Formula; Space group; Case; Theory; Remark; Largest spin moment on one atom [μB]; experiment
monoclinic chromous fluoride(010) surface; P21/c, monoclinic; 11.6 Å film; GGA-PBE; -; 3.339; -
orthorhombic ZnAlCrS4; Imma, orthorhombic; -; GGA-PBEsol; -; 2.692; -
monoclinic ordered Ge1.5Si1.5N4; C2, monoclinic; neutral point defect v_Ge (site 1 of 2), 28-atom cell; GGA-PBE; doubtful; 0.471; -
MnBiSbTe4; -; 2D slab; GGA-PBE; -; 4.428; -
ilmenite NiTiO3; R-3; (0001) surface, 4.5 Å film; GGA-PBE; not the ground state; 1.528; -
cubic MgCuAl4O8; F-43m, cubic; neutral point defect v_O (next to 3 Al and 1 Mg), 28-atom cell; GGA-PBEsol; -; 0.171; -
rhombohedral NaNdS2; R-3m, rhombohedral; -; r²SCAN; -; 3.002; -
rhombohedral iron tribromide; R-3, rhombohedral; under -2.4% of biaxial strain in the (0001) plane; AM05+U; -; 4.074; unstrained FeBr3 (R-3): ordered moment = 4.9 μB (single crystal, for Fe, 4.8 K, single-crystal neutron diffraction)
manganese metatitanate-II; -; -; r²SCAN; -; 4.357; ordered moment = 3.9 μB (for Mn, at 2 K, by neutron diffraction)
tetragonal magnesium chromite; I41/amd, tetragonal; -; GGA-PBE; -; 2.995; ordered moment = 1.63 μB (for Cr, neutron powder diffraction)
MnGa2Se4; I-42m; -; GGA-PBE; -; 4.075; MnGa2Se4 (I-4): ordered moment = 4.8 μB (for Mn, neutron powder diffraction at 4.2 and 3 K)
Fe3Si; Fm-3m; (110) surface, 7.8 Å film; GGA-PBEsol; -; 2.554; -